| compound | symmetry | system | observed | theory | remark | result |
|---|---|---|---|---|---|---|
| β-antimony tetroxide | C2/c | - | - | PBEsol+D3(BJ) | doubtful | hole eff. mass (directional harmonic avg.) 1.052 mₑ |
| copper tantalum sulfide (CuTaS3) | Pnma | under uniaxial strain of -2.25% in the [001] direction, other dimensions fixed | - | GLLB-SC | doubtful | hole eff. mass (directional harmonic avg.) 0.755 mₑ |
| barium zirconium titanium oxide (Ba2ZrTiO6) | Fm-3m | +1.5% uniaxial strain parallel to [110] | - | AM05 | - | hole eff. mass (directional harmonic avg.) 1.165 mₑ |
| H4MgCdO4 | - | 2D form | - | DFT (r2SCAN) | doubtful | hole eff. mass (directional harmonic avg.) 1.208 mₑ |
| lead zirconium titanium oxide (Pb3Zr2TiO9) | Amm2 | - | - | DFT (PBE) | - | hole eff. mass (directional harmonic avg.) 0.599 mₑ |
| calcium cadmium phosphide (CaCd2P2) | P-3m1 | - | - | GLLB-SC | - | hole eff. mass (directional harmonic avg.) 0.240 mₑ |
| mercury cadmium sulfide (HgCd3S4) | P3m1 | - | - | PBE+D3(BJ) | - | hole eff. mass (directional harmonic avg.) 0.230 mₑ |
| GeZrO4 | P-4m2 | - | - | vdW-DF-cx | doubtful | hole eff. mass (directional harmonic avg.) 1.504 mₑ |
| TiO2 (titanium dioxide) | P4_2/nmc | - | TiO2 (anatase, I41/amd): hole mass = 0.8 m_e (298 K) | r2SCAN+SOC | doubtful | hole eff. mass (directional harmonic avg.) 1.260 mₑ |
| Pb2AsVO6 | Amm2 | - | - | DFT (PBEsol) | - | hole eff. mass (directional harmonic avg.) 0.557 mₑ |
| lead zirconium hafnium oxide (Pb2ZrHfO6) | R3m | - | - | RPBE | doubtful | hole eff. mass (directional harmonic avg.) 1.843 mₑ |
| high quartz (silica) | - | under biaxial strain of -1% in the (10-10) plane | - | SCAN | doubtful | hole eff. mass (directional harmonic avg.) 2.430 mₑ |
| GaB2N2P | P3m1 | on the lattice of AlB2N2P | - | DFT (r2SCAN) | - | hole eff. mass (directional harmonic avg.) 0.356 mₑ |
| α-SnSe | Pnma | +2.25% shear strain between [001] and [100] | unstrained SnSe (Pnma): hole mass = 0.35 m_e (photoemission) | DFT (LDA) | - | hole eff. mass (directional harmonic avg.) 0.244 mₑ |
| indium scandium nitride (InScN2) | P3m1 | -1% uniaxial strain parallel to [1-100] | - | DFT (PBEsol) | doubtful | hole eff. mass (directional harmonic avg.) 0.536 mₑ |
| ZrHf2S3Se3 | - | 2D form | - | DFT (PBEsol) | - | hole eff. mass (directional harmonic avg.) 0.185 mₑ |
| OsSbS | P2_1/c | +4.5% uniaxial strain parallel to [100] | - | DFT (PBEsol) | doubtful | hole eff. mass (directional harmonic avg.) 0.579 mₑ; strain energy 26.79 meV/atom |
| 2H-tin disulfide | - | under biaxial strain of +1.6% in the (0001) plane | - | PBEsol+D3 | - | hole eff. mass (directional harmonic avg.) 0.394 mₑ; strain energy 4.982 meV/atom; mean in-plane stress σ∥ (positive = tensile) 2.283 GPa |
| barium mercury oxide (BaHgO2) | R-3m | +2.4% uniaxial strain parallel to [1-100] | - | DFT (PBE) | doubtful | hole eff. mass (directional harmonic avg.) 1.354 mₑ |
| Sb2SSeI2 | Pmn2_1 | sheared by +5.4% between the [100] and [001] axes | - | PBEsol+D3 | doubtful | hole eff. mass (directional harmonic avg.) 1.025 mₑ |
| ferroelectric lithium niobate | - | under uniaxial strain of -3% in the [11-20] direction, other dimensions fixed | - | DFT (PBEsol) | - | hole eff. mass (directional harmonic avg.) 1.739 mₑ; strain energy 6.468 meV/atom; uniaxial stress (tension positive) -6.468 GPa |
| CaMgOS | Pmmm | - | - | SCAN | - | hole eff. mass (directional harmonic avg.) 0.910 mₑ |
| Ga4PAs3 | P3m1 | - | - | PW91 | - | hole eff. mass (directional harmonic avg.) 0.076 mₑ |
| GeSi7C8 | Pm | in the SnSi7C8 lattice | - | DFT (r2SCAN) | - | hole eff. mass (directional harmonic avg.) 0.631 mₑ |
| Pb6Hg2S3Se5 | Pm | - | - | DFT (PBEsol) | - | hole eff. mass (directional harmonic avg.) 0.252 mₑ |
| calcium scandium niobium oxide (Ca2ScNbO6) | Pmm2 | - | - | DFT (PBEsol) | doubtful | hole eff. mass (directional harmonic avg.) 1.579 mₑ |
| cubic perovskite cesium cadmium fluoride | - | - | - | DFT (PBE) | doubtful | hole eff. mass (directional harmonic avg.) 1.124 mₑ |
| Mo3WS3Te5 | Pm | under biaxial strain of +0.8% in the (001) plane | - | rev-vdW-DF2 | - | hole eff. mass (directional harmonic avg.) 1.670 mₑ; strain energy 1.505 meV/atom; mean in-plane stress σ∥ (positive = tensile) 1.400 GPa |
| Ga2TeSe | P6_3mc | - | - | DFT (LDA) | - | hole eff. mass (directional harmonic avg.) 0.129 mₑ; G_VRH 18.15 GPa; polycrystalline Young's modulus (Hill) 45.40 GPa; C11 86.09 GPa; C12 22.15 GPa |
| LuNbO4 (lutetium niobate) | P-4m2 | in the ScNbO4 lattice | - | DFT (PBE) | - | hole eff. mass (directional harmonic avg.) 1.335 mₑ |
| W4S3Se5 | P3m1 | +2% biaxial (0001) strain at constant perpendicular cell length | - | DFT (LDA) | - | hole eff. mass (directional harmonic avg.) 0.726 mₑ |
| K3SbNb2O9 | P4/mmm | - | - | DFT (PBE) | - | hole eff. mass (directional harmonic avg.) 1.473 mₑ |